trigonal ZrCdCSe (P3m1) / PBE0@PBE / calculated direct band gap 2.314 eV
(001)-oriented monoclinic ordered Sn0.5Ge0.5O2 surface (P21/c), d_slab = 10.2 Å / HSE06@PBE / calculated direct band gap 2.625 eV
CsAgCl2 (Cmcm), (001) surface, 11.6 Å film / HSE06@PBE / calculated direct band gap 4.200 eV
(100)-oriented tetragonal ordered Sn0.5Si0.5O2 surface (P-421m), d_slab = 6.8 Å / LDA / calculated direct band gap 1.752 eV
rhombohedral Sb2SeTe2 (R3m), 2D sheet, 2 monolayers / LDA / calculated direct band gap 0.374 eV [measured: bulk Sb2SeTe2 (alloy, R-3m): band gap = 0.24 eV (300 K, infrared transmission)]
orthorhombic Ag2GeS3 (Cmc21) / HSE06@PBE / calculated direct band gap 1.680 eV [measured: smallest direct gap = 2.13 eV (powder, UV-vis diffuse reflectance)]
(10-10)-oriented wurtzite indium phosphide surface (P63mc), d_slab = 14.4 Å / PBEsol / calculated direct band gap 0.924 eV [measured: InP (P63mc): band gap = 1.42 eV (nanostructure, 300 K, photoluminescence)]
2H-molybdenum ditelluride, 2D sheet, 2 monolayers / LDA / calculated direct band gap 1.174 eV [measured: bulk MoTe2 (P63/mmc): smallest direct gap = 1.06 eV (spectroscopic ellipsometry)]
titanium dioxide-II (Pbcn) / r²SCAN / calculated direct band gap 3.043 eV [measured: TiO2 (anatase, I41/amd): smallest direct gap = 3.5 eV]
(11-20)-oriented wurtzite zinc sulphide surface (P63mc), d_slab = 5.7 Å / HSE06 / calculated direct band gap 4.029 eV [measured: bulk ZnS (2H, P63mc): band gap = 3.91 eV (2 K, gap at Gamma)]
BeCl2 (P-3m1), sheet, 3 layers / r²SCAN+D3(BJ) / calculated direct band gap 6.934 eV
(100)-oriented monoclinic OsSbSe surface (P21/c), d_slab = 11.7 Å / HSE06 / calculated direct band gap 0.697 eV
(100)-oriented tetragonal GaIn2As3 surface (I-4m2), d_slab = 8.4 Å / revTPSS / calculated direct band gap 0.986 eV
beta-indium monoselenide / HSE06@PBE / calculated direct band gap 0.983 eV [measured: band gap = 1.27 eV (300 K, optical absorption)]
(11-20)-oriented trigonal ordered Ga0.5Al0.5N surface (P3m1), d_slab = 4.8 Å / PBE0@PBE / calculated direct band gap 3.472 eV
(0001)-oriented corundum-type indium(III) oxide surface (R-3c), d_slab = 4.9 Å / HSE06@PBE / calculated direct band gap 2.539 eV [measured: bulk In2O3 (Ia-3): band gap = 2.61 eV]